Computed values

Crystal  Symmetry  System  Theory  Remark  Result  measured
tetragonal CdIn2ZnF6  P4/mmm, No. 123  pressure: 3 GPa  HSE06 hybrid DFT  -  unit cell dimension a 4.286 Å; c-axis lattice parameter 8.440 Å; volumetric mass density 5.585 g/cc; mean NN distance 2.240 Å; average In-site bond length (12 nearest neighbors) 3.016 Å  -
orthorhombic V2Ti2CN3  Cmmm, No. 65  +1.2% strain applied along the [001] axis  PET-OMat-S (machine-learned potential)  -  average volume per atom 9.4 Å³/atom  -
triclinic HfTe2I2  P-1, No. 2  -  HSE06+D3  -  volumetric mass density 6.432 g/cc; mean NN distance 2.824 Å; unit cell dimension a 7.325 Å; b lattice parameter 7.579 Å; c-axis lattice parameter 8.002 Å; average first-shell bond length around the Te site 2.681 Å  -
tetragonal Ta3B2  P4/mbm, No. 127  -  r2SCAN meta-GGA  -  unit cell dimension a 6.188 Å; c-axis lattice parameter 3.293 Å; volumetric mass density 14.87 g/cc; mean NN distance 2.241 Å; shortest Ta–neighbor distance in the first coordination shell 2.451 Å; longest Ta bond length in the first coordination shell 2.812 Å  a = 6.184, c = 3.286 Å (tetragonal, U3Si2 type), density = 15 g/cm³ (X-ray)
triclinic C14H14N4O6  P-1, No. 2  pressure: 3 GPa  r2SCAN+D3(BJ)  without LO-TO splitting  highest Γ-point phonon frequency 3448 cm⁻¹  -
C3BrN  P21/m  -  PET-MAD-S 1.6+D3(BJ) (machine-learned potential)  -  softest optical mode frequency at q = 0 (negative if unstable) 16.40 cm⁻¹  -
tetragonal Al3NiCu2  P4/mmm, No. 123  -  DFT (PBEsol)  without LO-TO splitting  highest Γ-point phonon frequency 370 cm⁻¹  -
tetragonal Ag8V  I4/mmm, No. 139  keeping the VPt8 lattice  PBEsol+DMFT  -  largest long-lived d-shell local moment in the paramagnetic state 3.398 Bohr magnetons; largest equal-time local magnetic moment of any d shell 3.566 Bohr magnetons  -
Ti3Ni4Ge2Si2  Immm  -1% biaxial strain in the (001) plane  r2SCAN meta-GGA  -  unit cell dimension a 3.693 Å; b lattice parameter 6.270 Å; c-axis lattice parameter 12.36 Å; volumetric mass density 6.726 g/cc; mean NN distance 2.389 Å; shortest Si–neighbor distance in the first coordination shell 2.271 Å  -
rhombohedral BiSnCu  R-3m, No. 166  pressure: 3 GPa  DFT (PBEsol)  doubtful  DOS within ~0.2 eV of EF 0.367 states/eV per atom  -
orthorhombic Ag6Ti2HfMg3  Cmmm, No. 65  +2% strain along [100], no Poisson relaxation  HISS  -  total magnetic moment per atom 0.29 μB per atom  -
FePSe  P21/c  -1.5% uniaxial strain along [001]  DFT (PBEsol)  -  calculated direct gap Eg,dir 0.636 eV  -
rhombohedral MgSr2AsPO8  R3m, No. 160  -  HSE06 hybrid DFT  -  calculated electronic band gap 5.55 eV  -
trigonal V2TiBaO8  P-3m1, No. 164  -  HSE06 hybrid DFT  -  calculated direct gap Eg,dir 3.732 eV  -
monoclinic magnesium tantalate (MgTa2O6)  C2/m, No. 12  -  HSE06 hybrid DFT  -  calculated direct gap Eg,dir 6.050 eV; 50th-percentile optical transition energy 10.41 eV  MgTa2O6 (P42/mnm): optical gap = 4.28 eV (at an unstated temperature, from the absorption edge in transmission, on a single crystal)
trigonal InNi2  P-3m1, No. 164  -  PET-OMat-S (machine-learned potential)  without LO-TO splitting  highest Γ-point phonon frequency 220 cm⁻¹  -
rhombohedral Cd3HgS2Se2  R3m, No. 160  -  TASK  -  average electron effective mass 0.13 m₀  -
orthorhombic IrMnSrAs2  F222, No. 22  -  r2SCAN meta-GGA  -  DOS within ~0.4 eV of EF 0.395 states/eV per atom; largest on-site spin moment 3.209 Bohr magnetons  -
tetragonal CrCs3O8  I-42m, No. 121  -  DFT (PBEsol)  -  average volume per atom 17.7 Å³/atom  -
V2Re2S3Te5  P3m1  on the lattice of Mo2Re2S3Te5  rVV10  doubtful  largest on-site spin moment 0.870 Bohr magnetons  -
rhombohedral Ga2Y2Se  R-3m, No. 166  -  r2SCAN meta-GGA  -  DOS within ~0.2 eV of EF 0.215 states/eV per atom  -
hexagonal MnTiAs  P-62m, No. 189  ferromagnetic alignment  DFT (PBEsol)  -  unit cell dimension a 6.292 Å; c-axis lattice parameter 3.505 Å; volumetric mass density 7.368 g/cc; mean NN distance 2.437 Å  -
monoclinic Al4Ga3InN2P6  Cm, No. 8  +3.6% [100]/[010] shear strain  HSE06 hybrid DFT  -  calculated electronic band gap 0.00 eV  -
FePd3Ni4  I4/mmm  -  PBEsol+SOC  -  total magnetic moment per atom 0.80 μB per atom  -
tetragonal AlZn2Hf5  I4/mmm, No. 139  -  HSE06 hybrid DFT  without LO-TO splitting  highest Γ-point phonon frequency 249 cm⁻¹  -
YPtAlGe  Cmcm  -  DFT (PBEsol)  -  DOS within ~0.2 eV of EF 0.505 states/eV per atom  -
AgBC4N4  P-43m  at 6 GPa  WC  doubtful  harmonic mean of the directional hole effective masses 2.954 m₀  -
monoclinic InCuMgTe3  Cm, No. 8  -  r2SCAN meta-GGA  -  average electron effective mass 0.12 m₀  -
hexagonal Hf2TeSe  P-6m2, No. 187  -  DFT (PBEsol)  -  DOS within ~0.2 eV of EF 0.306 states/eV per atom; avg. Fermi velocity vF 4.333 10⁵ m/s  -
HfTiPt9In  I4/mmm  at 8 GPa  LDA (VWN)  -  DOS within ~0.4 eV of EF 0.397 states/eV per atom  -
trigonal nickel perrhenate (NiRe2O8)  P-3, No. 147  ferromagnetic alignment  HSE12s  -  total magnetic moment per atom 0.18 μB per atom  -
rhombohedral Na2Sb2SeS3  R-3m, No. 166  -  PET-OMAD-S (machine-learned potential)  -  compression modulus 40 GPa  -